Crystal & Symmetry & measured & Functional & Formation energy [eV/atom] \\
\hline
Ba5In4Te4S7 & No. 44 & - & r2SCANh & -1.61 \\
CsIO3 & No. 160 & CsIO3 (phase not stated): formation enthalpy = -525.9 kJ/mol (298 K) & DFT (PBE) & -0.93 \\
pyrite-type NiS2 & No. 205 & formation enthalpy = -131.38 kJ/mol, or -0.45389 eV/atom (298 K) & MACE-MPA-0 (a learned potential that was trained on PBE), at its own relaxed structure and not DFT's & -0.23 \\
CaFe4Sb12 & No. 204 & - & r2SCAN+rVV10 & -0.10 \\
chalcopyrite ZnSiAs2 & - & formation enthalpy = -92.9 kJ/mol & PBE+D3 & -0.16 \\
D022 VNi3 & - & - & BEEF-vdW & -0.22 \\
rhombohedral Bi2Se3 & R-3m & formation enthalpy = -140 kJ/mol (tetradymite type, 273 K) & BEEF-vdW, with its ensemble's spread & -0.39 \\
Tl2O & No. 166 & formation enthalpy = -178.7 kJ/mol (298 K) & BEEF-vdW & -0.62 \\
cubic pyrochlore Cd2Re2O7 & - & - & PBE0 & -1.35 \\
Ni3B & No. 62 & formation enthalpy = -88.9 kJ/mol (orthorhombic, 298 K) & DFT (r2SCAN) & -0.24 \\
RhGa3 & P42/mnm & formation enthalpy = -179 kJ/mol (by direct synthesis calorimetry) & DFT (PBE) & -0.42 \\
P-phase NaNbO3 & - & formation enthalpy = -1315.9 kJ/mol (298 K) & vdW-DF3-opt2 & -2.69 \\
Na2ZnSn2S6 & Fdd2 & - & DFT (PBEsol) & -0.71 \\
MnP-type IrSi & No. 62 & formation enthalpy = -134 kJ/mol (298 K) & hybrid DFT (HSE06) & -0.88 \\
Ca3WO6 & P21/c & formation enthalpy = -2930 kJ/mol (298 K, thermochemical tables) & r2SCAN0 & -3.03 \\
Bi2Hg3S2Cl8 & C2/m & - & hybrid DFT (HSE06) & -0.79 \\
CuAu-I-type MnPt & - & - & BEEF-vdW, with its ensemble's spread & -0.56 \\
huanzalaite (MgWO4) & - & formation enthalpy = -345.2 kcal/mol (298 K) & rev-vdW-DF2 & -2.60 \\
wittichenite BiCu3S3 & - & formation enthalpy = -210 kJ/mol, or -0.311 eV per atom (at 298 K, by electromotive force measurements) & PBE0 & -0.34 \\
HgF & No. 139 & formation enthalpy = -485 kJ/mol for Hg2F2 (298 K) & revPBE+D3 & -1.14 \\
LuSi & No. 63 & - & vdW-DF3-opt2 & -0.81 \\
zinc-blende AlP & F-43m & formation enthalpy = -166.5 kJ/mol (single crystal, 298 K) & r2SCAN+rVV10 & -0.73 \\
K3Cu3Th2S7 & Cmcm & - & BLYP & -1.42 \\
wurtzite CuH & - & formation enthalpy = 5.1 kcal/mol, or 0.111 eV/atom (298 K) & DFT (PBE) & 0.14 \\